First-principles data

Ge3Si3N8 in R3, -4.5% biaxial strain in the (0001) plane, other dimensions held
functional: DFT (PBEsol)
direction-averaged hole mass m_h (harmonic mean): 1.242 m_0
ΔE vs. the undeformed cell: 81.09 meV atom⁻¹
mean in-plane stress (negative in compression): -29.38 GPa

3R-WS2 in R3m, -1.5% biaxial strain in the (0001) plane
functional: PBE+D3(BJ)
direction-averaged hole mass m_h (harmonic mean): 0.691 m_0
ΔE vs. the undeformed cell: 7.805 meV atom⁻¹
mean in-plane stress (negative in compression): -4.792 GPa
lab value: WS2 (single layer, P63/mmc): hole mass = 0.39 m_e (monolayer, film, 300 K, parabolic fit of ARPES bands)

Zn6SeS2Te3 in P31m, no. 157
functional: DFT (PBEsol)
direction-averaged hole mass m_h (harmonic mean): 0.220 m_0
modulus of rigidity (Hill average): 26.40 GPa
Young's modulus E in the Hill approximation: 68.86 GPa
stiffness matrix element C11: 95.12 GPa
stiffness matrix element C12: 42.41 GPa

Rb2CaH2Cl2 in P4/mmm, no. 123
functional: PBE+D3(BJ)
remark: doubtful
direction-averaged hole mass m_h (harmonic mean): 2.046 m_0

TiSi2O6 in C222, no. 21, under biaxial strain of -0.75% in the (001) plane
functional: DFT (r2SCAN)
direction-averaged hole mass m_h (harmonic mean): 2.021 m_0
ΔE vs. the undeformed cell: 0.662 meV atom⁻¹
mean in-plane stress (negative in compression): -0.870 GPa

CdPbSeTe in Pmm2
functional: PW91
direction-averaged hole mass m_h (harmonic mean): 0.561 m_0

VCoSi (vanadium cobalt silicide) in F-43m, no. 216
functional: DFT (r2SCAN)
remark: doubtful
direction-averaged hole mass m_h (harmonic mean): 0.730 m_0

ScPb2TaO6 (scandium lead tantalum oxide) in Amm2, no. 38
functional: DFT (PBE)
direction-averaged hole mass m_h (harmonic mean): 0.551 m_0

Li2SiO3 in Cmc21, no. 36, under biaxial strain of -2.4% in the (001) plane
functional: DFT-LDA
direction-averaged hole mass m_h (harmonic mean): 2.604 m_0

PtP2 in Pa-3, on the lattice of PtAs2
functional: DFT (PBE)
remark: doubtful: the gap is so narrow that the bands may be inverted
direction-averaged hole mass m_h (harmonic mean): 0.211 m_0

Ga2Al2NP3 in Cm, no. 8
functional: PBEsol+D3
direction-averaged hole mass m_h (harmonic mean): 0.308 m_0

Cu3TeS3Cl in R3m, no. 160
functional: DFT (r2SCAN)
remark: doubtful
direction-averaged hole mass m_h (harmonic mean): 0.940 m_0

gamma-CuI, +2% (111) biaxial strain, out-of-plane dimension fixed
functional: rSCAN
direction-averaged hole mass m_h (harmonic mean): 0.589 m_0
lab value: unstrained CuI (γ, F-43m): hole mass = 1.4 m_e

SnPt2S6 (tin platinum sulfide), sheet
functional: DFT (PBE)
direction-averaged hole mass m_h (harmonic mean): 0.993 m_0

Al4P2AsSb in Pmm2, no. 25
functional: DFT (PBEsol)
direction-averaged hole mass m_h (harmonic mean): 0.360 m_0
modulus of rigidity (Hill average): 38.90 GPa
Young's modulus E in the Hill approximation: 99.10 GPa

Rb2CuSbCl6 in Fm-3m
functional: DFT (r2SCAN)
direction-averaged hole mass m_h (harmonic mean): 0.405 m_0